HSE06 hybrid DFT run on chalcopyrite magnesium silicon nitride (remark: without LO-TO splitting) finished: maximum zone-center phonon frequency (no LO-TO splitting) = 900 1/cm [measured: MgSiN2 (wurtzite-derived orthorhombic, Pna21): highest zone-centre phonon 1026 cm⁻¹ (powder, Raman)]
rVV10 run on Pb2TeI2 (space group R-3m) finished: incompressibility = 23 GPa
DFT-LDA run on MgCu2GeTe4 (space group I-42m) finished: volume = 27.2 Å^3/atom
GGA-PBEsol run on BeHgS2 (space group R3m) finished: harmonic mean of the directional hole effective masses = 0.332 m_0, G_VRH = 28.69 GPa, aggregate Young's modulus Y (VRH) = 75.74 GPa, ν (Hill average) = 0.320, longitudinal wave velocity of the polycrystalline aggregate = 4.288 km s⁻¹
GGA-PBEsol run on TaRh2Al (space group P4/mmm) finished: frequency of the lowest Γ-point optical mode (negative values denote imaginary frequencies) = 133.7 1/cm
GGA-PBEsol run on GaAg3 (space group P-6m2) finished: c-axis resistivity–mean free path product = 11.98 10⁻¹⁶ Ω m²
GGA-PBEsol run on Pt2Au3 (space group R-3m), -2% biaxial strain in the (0001) plane finished: volume = 15.8 Å^3/atom
HSEsol run on YScCu (space group I4mm) finished: frequency of the lowest Γ-point optical mode (negative values denote imaginary frequencies) = 115.8 1/cm
GGA-PBEsol run on ZrPd2Zn (space group I4/mmm) (remark: without LO-TO splitting) finished: maximum zone-center phonon frequency (no LO-TO splitting) = 217 1/cm
GGA-PBEsol run on Pd3AuSn2 (space group P-3m1) finished: c-axis resistivity–mean free path product = 16.71 10⁻¹⁶ Ω m²
DFT-LDA run on VNb (space group Cmmm) finished: computed E_gap = 0.00 eV
r2SCAN+D3(BJ) run on TiP2O6F2 (space group P-3m1) (remark: doubtful) finished: harmonic mean of the directional hole effective masses = 1.918 m_0
MACE-MPA-0 (machine-learned potential) run on SnHf2SiO8 (space group P2/m) finished: volume = 11.4 Å^3/atom
DSH run on Cs2K2OIBr (space group I4mm), on the lattice of Cs2Rb2OIBr finished: computed lowest direct band-gap energy E_dir = 4.591 eV
r2SCAN meta-GGA run on ZrGe2N4 (space group R3m) finished: me* = 0.16 m_0
r2SCAN meta-GGA run on Ta3W6NbCo2 (space group Immm) finished: net spin moment = 0.29 μ_B/atom
GGA-PBEsol run on LaY2Al9 (space group R-3m) (remark: without LO-TO splitting) finished: maximum zone-center phonon frequency (no LO-TO splitting) = 382 1/cm
HSE06 hybrid DFT run on Na3InI3Cl3 (space group P1) (remark: doubtful: it includes the strain energy of another functional's geometry) finished: mixing energy relative to Na3InCl6 and Na3InI6 in the R-3 structure = 16.39 meV/atom
MACE-MPA-0 (machine-learned potential) run on TiMo3C2N2 (space group P-3m1) finished: volume = 10.4 Å^3/atom
rVV10 run on In6TeS5 (space group Cm) finished: volume = 29.3 Å^3/atom
r2SCAN meta-GGA run on half-Heusler ScPdSb, biaxially strained by +1.5% in the (001) plane finished: ΔE vs. the undeformed cell = 4.581 meV/atom, mean biaxial stress (tension positive) = 2.305 GPa
r2SCAN+D3(BJ)-ATM run on magnesium orthosilicate (Mg2SiO4) (space group P-3m1), biaxially strained by +1% in the (0001) plane finished: frequency of the lowest Γ-point optical mode (negative values denote imaginary frequencies) = 156.9 1/cm, ⟨ε∞⟩ = 2.705, n_avg (long-wavelength limit, mean over directions) = 1.645, linear birefringence (e-ray index minus o-ray index) = 0.021 [measured: unstrained Mg2SiO4 (forsterite, Pnma): size of the birefringence 0.035 (at 589 nm, gamma minus alpha); unstrained Mg2SiO4 (olivine): refractive index 1.651 (at 589 nm, mean index)]
PET-OMAD-S (machine-learned potential) run on TlNaCdSnS4 (space group I-4) finished: volume = 26.1 Å^3/atom
HSE06 hybrid DFT run on Ca3YLu2Ir6 (space group Cmmm) finished: computed E_gap = 0.00 eV
r2SCAN meta-GGA run on GdOCl (space group P4/nmm) finished: computed E_gap = 2.11 eV
r2SCAN-L run on Cs3RbAu2P2 (space group Pm), biaxially strained by +1.5% in the (001) plane finished: volume = 34.5 Å^3/atom
SevenNet-0 (machine-learned potential) run on K3Ag3Bi2 (space group R-3m) finished: enthalpy of formation = -0.29 eV atom⁻¹
optB88-vdW run on Ca2O2BrCl (space group C2/m) finished: harmonic mean of the directional hole effective masses = 2.631 m_0
HSE06 hybrid DFT run on Sc6AlSn (space group P4/mmm) finished: density of states within about 0.2 eV of the Fermi energy = 1.326 states/eV per atom
HSE06 hybrid DFT run on aluminum monosulfide (AlS) (space group R-3m) finished: computed lowest direct band-gap energy E_dir = 3.316 eV
r2SCAN meta-GGA run on ZrPt3Si2 (space group P6/mmm) finished: volume = 16.1 Å^3/atom
r2SCAN meta-GGA run on NiRu3 (space group C2/m) finished: Ni-site bond length averaged over the 12 nearest neighbours = 2.630 angstrom